First-principles data

- cubic cadmium sulphide (F-43m, cubic), +2% uniaxial strain along [001]: DFT (r2SCAN) (remark: without LO-TO splitting) highest zone-center phonon 231 cm-1 [experimental value: CdS (F-43m): highest zone-centre phonon = 246 cm⁻¹ (film, 4.1 nm, 100 K, in situ resonant Raman)]
- TaTi3Ge2 (I4mm, tetragonal): PET-OMAD-S (machine-learned potential) bulk modulus 145 GPa
- Ni2AgAl3 (P2/m, monoclinic): hybrid DFT (HSE06) density of states within about 0.4 eV of the Fermi level 0.233 states/eV per atom
- Cd3Ga3As3SeS2 (Cm): PBE0 theoretical smallest direct gap 1.934 eV
- quaternary Heusler MnCoNiSn (F-43m): HISS volume 14.2 Å³/atom
- Cs2CdSnBr6 (Fm-3m, cubic): DFT (r2SCAN) volume 36.8 Å³/atom
- iron disilicide (Fmmm, orthorhombic): hybrid DFT (HSE06) formation energy -0.03 eV/atom [experimental value: FeSi2 (Cmce): formation enthalpy = -18.6 kcal/mol (298 K)]
- Nb3Cu (Pm-3n, cubic): DFT (PBEsol) bulk modulus 184 GPa
- BaSrCu2S2F2 (P4mm), +1.2% shear strain between [110] and [001]: DFT (PBEsol) theoretical band gap 1.63 eV
- MgLaNiSi2 (I-4m2, tetragonal): PBEsol+DMFT largest lasting moment of a d shell in the paramagnet 0.035 μB, largest instantaneous moment of a d shell 0.983 μB, mass enhancement of the quasiparticles 1.131
- MgScHf (P3m1): optPBE-vdW theoretical band gap 0.00 eV
- NbGaF6 (P312, trigonal), -0.8% biaxial strain in the (0001) plane: DFT (r2SCAN) (remark: doubtful: it relaxed to a cell whose proportions differ from the given one's by over 8%) energy relative to the unstrained cell 0.066 meV/atom, mean in-plane stress, positive in tension -0.079 GPa
- ScZrGa4 (F-43m, cubic): MACE-MPA-0 (machine-learned potential) shear modulus (Hill average) 68.64 GPa, Young's modulus (Hill average) 175.2 GPa, elastic constant C11 227.4 GPa, elastic constant C12 82.29 GPa, elastic constant C44 66.15 GPa, Poisson's ratio (Hill average) 0.277
- aluminum monotelluride (Fm-3m, cubic): WC theoretical band gap 0.00 eV
- La3ZnAl3Si2 (P-62m, hexagonal): DFT (PBEsol) density of states within about 0.2 eV of the Fermi level 0.387 states/eV per atom, shear modulus (Hill average) 38.84 GPa, Young's modulus (Hill average) 99.54 GPa, elastic constant C11 103.7 GPa, elastic constant C12 56.36 GPa, elastic constant C13 59.36 GPa
- HfZrIn (P4/nmm, tetragonal): DFT (PBEsol) volume 22.4 Å³/atom
- TaNbMo6 (Amm2): AM05 theoretical band gap 0.00 eV
- Ti3VC2As2 (P3m1): MS1 (remark: doubtful: it includes the strain energy of another functional's geometry) formation energy -0.86 eV/atom
- NbIrAgAl (F-43m): DFT (r2SCAN) volume 15.9 Å³/atom
- Ca2AsN3 (Cmc21, orthorhombic): PET-OMat-S (machine-learned potential) formation energy -0.66 eV/atom
- Sr3OSe2 (P-3m1, trigonal): mBEEF volume 26.3 Å³/atom
- Co4Cu5 (I4/mmm, tetragonal): DFT (PBEsol) bulk modulus 196 GPa
- IrPtGe (F-43m, cubic): PET-OMat-S (machine-learned potential) volume 16.4 Å³/atom
- ordered SrS0.25Se0.75 (Cmmm, orthorhombic), on the lattice of Ba4SSe3: DFT (r2SCAN) mean distance to the nearest neighbour 3.279 Å, mean distance from the Sr site to its 6 nearest neighbours 3.296 Å